At the HSE06 hybrid DFT level, TiSn$_2$O$_4$ in P4$_2$/mbc shows a calculated minimum direct band gap of 2.00 eV. In experiments on it, the optical gap is 1.5 eV (roughly, the onset of the photovoltage, at an unstated temperature, by surface photovoltage spectroscopy, on a powder). According to G0W0@r²SCAN, Ca$_2$GaGe in Amm2 has a G0W0 electron lifetime at 2 eV of 5.4 fs, a mean free path for inelastic scattering of 2 eV electrons at the G0W0 level of 2.7 nm, a mean free path for inelastic scattering of 5 eV electrons at the G0W0 level of 0.5 nm, a hot-hole lifetime at 2 eV (G0W0) of 2.8 fs and an inelastic mean free path (IMFP) of 2 eV holes from G₀W₀ of 1.4 nm. At the r²SCAN, from the optical spectrum level, ZrMoAl in Amm2 shows a plasma frequency of the conduction electrons of 2.35 eV. At the HSE06 with spin-orbit coupling level, NaScGe2O6 in C2/c shows a calculated band gap of 5.63 eV. According to r2SCAN meta-GGA, ScAlN2 in Pmc21 has an E$_{form}$ of -1.71 eV per atom. According to Boltzmann transport at a constant relaxation time (r²SCAN's bands fitted to HSE06's, with spin-orbit coupling), TlIn$_5$S$_7$ in P2$_1$/m (temperature: 900, bands: hse06, doping: 19) has a CRTA Seebeck coefficient α at n$_h$ = 10¹⁹ cm⁻³ and T = 900 K of 358 μV K⁻¹, a hole inertial (conductivity) effective mass at 900 K for p = 10¹⁹ cm⁻³ of 0.71 m₀, a Fermi surface complexity factor at a hole concentration of 10¹⁹ cm⁻³ and 900 K of 0.7, a peak thermoelectric power factor (PF) for holes at 900 K with a constant relaxation time of 10 fs of 10.3 μW/(cm K²), a maximum p-type power factor along the best axis at 900 K (τ = 10 fs) of 19.5 μW/(cm K²) and a p-type PF_best/PF_worst at 900 K and the optimal doping for the best axis of 4.9. According to r2SCAN meta-GGA, La$_4$Mg in I4/mmm has a maximum local moment m$_{max}$ of 0.25 μB, a saturation magnetization of 0.04 T, an absolute spin polarisation at the Fermi level of 13 % and a lowest energy among non-FM spin configurations, referenced to FM of 19 meV per magnetic atom. At the r²SCAN+rVV10 level, Ba$_2$Rh$_3$Sn in R$\bar{3}$m shows an elastic shear modulus of 37 GPa and a Young's modulus E of 97 GPa. According to r²SCAN+U, garnet-type Mn$_3$Cr$_2$Ge$_3$O$_{12}$ has a mass density of 5.16 g cm⁻³ and an E$_{compound}$ − E$_{competing}$ phases of 10 meV/atom. Experiment gives Mn3Cr2Ge3O12 (Ia-3d) a density of 5.197 g/cm³ (garnet, X-ray density). According to r2SCAN meta-GGA, the (11$\bar{2}$0) Mg$_3$Fe$_8$Cd surface in R3m has a surface energy of 1.64 J/m2. At the r²SCAN+U level, TiNiTeO6 (0001) in P-31c, no. 163 (remark: may be polar) shows a surface energy of 1.73 J/m2. At the r2SCAN meta-GGA level, Nd$_2$Fe$_{15}$Co$_2$ in R$\bar{3}$m shows a mean atomic volume of 14.1 Å³ per atom.